Computed values

SnSiGe2O8 (space group P-1) was studied in BLYP, where its average volume per atom equals 10.3 Å^3/atom. bcc columbium was studied in vdW-DF-cx, where its average volume per atom equals 17.5 Å^3/atom. As measured, it has a volume of 17.98 Å³/atom (diffraction). Within MACE-MPA-0 (machine-learned potential), Hf₅C₂N₃ (space group R-3m) (-1.2% (0001) biaxial strain) is found to have an average volume per atom of 11.7 Å^3/atom. VZrTi₂Si₈ (space group Amm2) was studied in r2SCAN, where its average volume per atom equals 14.5 Å^3/atom. Within PBE, VZn₂Ge (space group P4/mmm) is found to have an average volume per atom of 14.5 Å^3/atom. WSO6 (space group P4/mmm) was studied in MACE-MPA-0 (machine-learned potential), where its average volume per atom equals 12.2 Å^3/atom. In2PAs (space group P3m1) was studied in r²SCAN+D4, where its average volume per atom equals 26.8 Å^3/atom. ordered In₀.₅Al₀.₅SnO₃ (space group R3) was studied in PBEsol, where its average volume per atom equals 12.3 Å^3/atom. Within MACE-MPA-0 (machine-learned potential), body-centered cubic molybdenum is found to have an average volume per atom of 15.6 Å^3/atom. Experiment gives Mo (Im-3m) a volume of 15.58 Å³/atom (diffraction). Within PBE, ordered Hf₀.₅Zr₀.₅Se₂ (space group I-4m2) is found to have an average volume per atom of 26.7 Å^3/atom. ordered MgGa₀.₅Al₁.₅O₄ (space group C2/m) (-2.4% (100) biaxial strain) was studied in MACE-MPA-0 (machine-learned potential), where its average volume per atom equals 9.6 Å^3/atom. Ti₂NbCu₃ (space group P3m1) was studied in PET-OMat-S (machine-learned potential), where its average volume per atom equals 14.9 Å^3/atom. InGaN2 (space group P-4m2) (-2% biaxial strain in the (001) plane) was studied in r2SCAN, where its average volume per atom equals 13.2 Å^3/atom. orthorhombic LaScO3 (space group Pnma) was studied in r2SCAN, where its average volume per atom equals 13.3 Å^3/atom. When it is measured, the volume is 13.31 Å³/atom (diffraction). Within SevenNet-0 (machine-learned potential), Na₂Cu₄S₃ (space group C2/m) (+2.4% (010) biaxial strain) is found to have an average volume per atom of 17.2 Å^3/atom. When unstrained Na2Cu4S3 (C2/m) is measured, the volume is 16.50 Å³/atom (diffraction). Within PBE+D3(BJ), ZrPtSe4 (space group P-3m1) is found to have an average volume per atom of 22.2 Å^3/atom.